DFT results

r²SCAN gives simple cubic elemental tin an atomic volume of 28.6 Å³/atom. When Sn (I41/amd) is measured, the volume is 27.06 Å³/atom (298 K, diffraction).

GGA-PBE predicts that LuNbSi<sub>2</sub> [Pmc2<sub>1</sub>, orthorhombic] has an atomic volume of 17.3 Å³/atom.

GGA-PBEsol gives cubic HgFeAl₄Se₈ [#216] ((001) plane strained biaxially by +2.25%) an atomic volume of 22.1 Å³/atom.

GGA-PBE gives TiIr<sub>3</sub>O<sub>8</sub> [Cmmm, orthorhombic] an atomic volume of 10.8 Å³/atom.

PET-OMat-S (machine-learned potential) predicts that Ca3Mg3Gd2 [R-3m] (-1.2% biaxial strain in the (0001) plane) has an atomic volume of 31.7 Å³/atom.

PET-OMat-S+D3(BJ) (machine-learned potential) gives sinoite (disilicon dinitride oxide) (+2% uniaxial strain along [001]) an atomic volume of 12.0 Å³/atom. When unstrained Si2N2O (Cmc21) is measured, the volume is 11.81 Å³/atom (diffraction).

GGA-PBEsol gives Ru<sub>3</sub>Si<sub>2</sub> [P-6m2, hexagonal] an atomic volume of 14.4 Å³/atom.

PET-OMat-S (machine-learned potential) gives CuAu-ordered InGaP2 [P-4m2] an atomic volume of 23.6 Å³/atom.

PET-OMAD-S (machine-learned potential) predicts that Nb3NiZn [I4mm] (+0.8% uniaxial strain along [100]) has an atomic volume of 15.4 Å³/atom.

MACE-MPA-0 (machine-learned potential) predicts that SnHgS<sub>2</sub> [R-3m, rhombohedral] has an atomic volume of 23.0 Å³/atom.

SevenNet-l3i5 (machine-learned potential) gives Pb<sub>3</sub>Zr<sub>2</sub>TiO<sub>9</sub> [Amm2, orthorhombic] an atomic volume of 14.5 Å³/atom.

AM05 predicts that PtH [Fm-3m] has an atomic volume of 8.9 Å³/atom.

GGA-PBEsol predicts that Ti7NiSi8 [Pm] (+2.4% biaxial strain in the (001) plane) has an atomic volume of 14.6 Å³/atom.

GGA-PBE gives MoCrS<sub>6</sub> [Fm-3m, cubic] an atomic volume of 24.2 Å³/atom.

LDA gives PbHgSSe [R3m, rhombohedral] (at 1 GPa) an atomic volume of 30.0 Å³/atom.

EAM (force field) gives NiFe [Imma, orthorhombic] an atomic volume of 10.4 Å³/atom. In experiments on NiFe (P4/mmm), the volume is 11.49 Å³/atom (diffraction).

SevenNet-l3i5 (machine-learned potential) gives Heusler LiPd2Ge [Fm-3m] an atomic volume of 14.1 Å³/atom.

optB86b-vdW gives Ge5Si [Imm2] (+1.5% biaxial strain in the (001) plane) an atomic volume of 23.6 Å³/atom.

GGA-PBE predicts that BaCaZr2O6 [Amm2] has an atomic volume of 14.8 Å³/atom.

r²SCAN gives SnSi<sub>2</sub> [Imm2, orthorhombic] an atomic volume of 24.7 Å³/atom.

GGA-PBE predicts that Co<sub>2</sub>AgPd [P-6m2, hexagonal] (+1.6% uniaxial strain along [1-100]) has an atomic volume of 14.0 Å³/atom.

MACE-MPA-0+D3(BJ) (machine-learned potential) gives Ga<sub>4</sub>Al<sub>2</sub>P<sub>5</sub>As [Pmm2, orthorhombic] (at 3 GPa) an atomic volume of 20.0 Å³/atom.

r²SCAN predicts that titanium monosilicide [Cmmm, orthorhombic] (+1.6% biaxial strain in the (010) plane) has an atomic volume of 14.5 Å³/atom.

PBE+D3(BJ) predicts that ordered MoS<sub>0.5</sub>Se<sub>1.5</sub> [P3m1, trigonal] has an atomic volume of 19.0 Å³/atom.